Computed values

[GGA-PBEsol] LaMnZn₂ [P4/mmm], -1.5% equibiaxial strain in (001): net spin moment = 0.82 μB per atom
[RPBE+D3] CdAsTe₃ [C2/m], constrained to the CdPTe₃ lattice (remark: doubtful): density of states N(E) averaged over approximately EF ± 0.2 eV = 0.229 states/eV per atom
[PBE+D4] ordered AlSe₀.₅S₀.₅ [P3m1]: configurational energy (P-3m1 ordering taken as zero) = 0.144 meV per atom
[PBE0@PBE] wurtzite GaAs [P6₃mc]: calculated VBM–CBM gap = 1.90 eV; vs measured: GaAs (phase not stated): band gap 1.42 eV (approximate, undoped)
[GGA-PBE] WC-type TaC [P-6m2]: density = 13.79 g/cm3, average distance from each atom to its closest neighbor = 2.275 Å, a = 3.053 Å, c = 2.878 Å, Ta-site bond length averaged over the 6 nearest neighbours = 2.275 Å; vs measured: TaC (cubic, Fm-3m): density 14.5 g/cm³ (293 K)
[GGA-PBEsol] GaS, sheet, -1.6% uniaxial strain along a shortest lattice vector: EA = 3.64 eV
[PET-OMat-S (machine-learned potential)] La₂CH₂ [I-4m2]: V/N = 26.2 Å3/atom
[BLYP] FeCoPdNi [Pmmm], uniaxial ε_[010] = +3%, ε⊥ = 0: net spin moment = 1.39 μB per atom; vs measured: unstrained Fe0.25Co0.25Ni0.25Pd0.25 (alloy, Fm-3m): saturation moment per atom 1.478 μB (magnetization isotherm at 50 K)
[PBE0] BaMg₂Bi₂ [P-3m1], +3% equibiaxial strain in (0001): calculated VBM–CBM gap = 1.38 eV
[GGA-PBEsol] ordered Ba₀.₅Sr₀.₅HfO₃ [P4/mmm], -1.5% equibiaxial strain in (001): V/N = 13.8 Å3/atom
[GGA-PBEsol] ordered ZrGe₀.₅Si₀.₅O₄ [I-4], under uniaxial strain of -2.4% in the [001] direction: a = 4.834 Å, c = 10.25 Å, density = 5.700 g/cm3, average distance from each atom to its closest neighbor = 1.791 Å, d_min(Ge–first shell) = 1.770 Å, maximum distance from Ge to its first-shell neighbors = 1.770 Å
[r²SCAN] ordered W₀.₅Mo₀.₅N [Pmc2₁]: calculated VBM–CBM gap = 0.00 eV
[MACE-MPA-0 (machine-learned potential)] Zn4HfSiO8 [I-4]: formation energy per atom = -2.20 eV atom⁻¹
[Stillinger-Weber (force field)] ordered Cd₀.₂Zn₀.₈S [R3m]: Hill shear modulus = 29.25 GPa, E_VRH = 78.17 GPa, stiffness matrix element C11 = 121.3 GPa, stiffness matrix element C12 = 56.46 GPa, stiffness matrix element C13 = 58.26 GPa, stiffness matrix element C33 = 126.6 GPa
[r²SCAN] NbWO₄, two-dimensional crystal: density of states N(E) averaged over approximately EF ± 0.2 eV = 0.320 states/eV per atom
[LDA] CaCd₂S₃ [Cmmm], constrained to the SrCd₂S₃ lattice: density of states N(E) averaged over approximately EF ± 0.2 eV = 0.198 states/eV per atom
[HSE] ordered Sn₀.₇₅Si₀.₂₅O₂ [Cmmm], under an applied pressure of 15 GPa: calculated VBM–CBM gap = 3.61 eV
[LDA] Sb₂SeTe₂, two-dimensional crystal: EA = 4.53 eV
[HSE06@PBE] MgSnSi2O7 [C2]: calculated VBM–CBM gap = 5.13 eV
[SevenNet-l3i5 (machine-learned potential)] K₂Zn₆O₇ [P4₂/mnm], +1.5% equibiaxial strain in (100): V/N = 13.9 Å3/atom; vs measured: unstrained K2Zn6O7 (P42nm): volume 13.20 Å³/atom (diffraction)
[GGA-PBEsol] Ti₄V₂CN [P-3m1]: formation energy per atom = -0.63 eV atom⁻¹
[HSE] KBiHf₂O₆ [Pmm2]: calculated min. direct gap = 4.543 eV
[GGA-PBEsol] TiSiC₂ [P3m1], under uniaxial strain of -0.8% in the [11-20] direction (remark: doubtful): electron band mass = 1.03 m_0
[GGA-PBEsol] SnSe, two-dimensional crystal: average distance from each atom to its closest neighbor = 2.692 Å, thickness d from the bottommost to the topmost atom = 2.697 Å, a = 4.236 Å, b lattice parameter = 4.238 Å, Sn-site bond length averaged over the 5 nearest neighbours = 2.935 Å
[PBE+U] Cr₂TlO₅ [Pmn2₁]: maximum local spin moment = 2.070 μB
[GGA-PBEsol] KScNb₂O₆ [I-42m]: V/N = 12.0 Å3/atom
[r²SCAN] YLuCl₆, two-dimensional crystal, biaxially strained in plane by +1.5%: strain energy per atom = 1.964 meV per atom, average in-plane stress (tensile positive) = 0.407 N/m
[GGA-PBE] GaAl₂AsSb₂ [Pm]: frequency of the lowest Γ-point optical mode (negative values denote imaginary frequencies) = 47.12 cm^-1
[GGA-PBE] ordered PbZr₀.₅Ti₀.₅O₃ [P4/mmm] (remark: doubtful): electron band mass = 0.28 m_0
[LDA] Pd5NiTe6 [P-3m1]: calculated VBM–CBM gap = 0.00 eV
[GGA-PBEsol] In₂AlP₂As [Imm2]: a = 4.115 Å, b lattice parameter = 12.28 Å, c = 5.808 Å, density = 4.453 g/cm3, average distance from each atom to its closest neighbor = 2.441 Å, d_min(As–first shell) = 2.471 Å
[CHGNet 0.3.0 (machine-learned potential)] VCoSi [Pnma], biaxially strained by -3% in the (100) plane, cell otherwise fixed: strain energy per atom = 29.32 meV per atom, average in-plane stress (tensile positive) = -15.11 GPa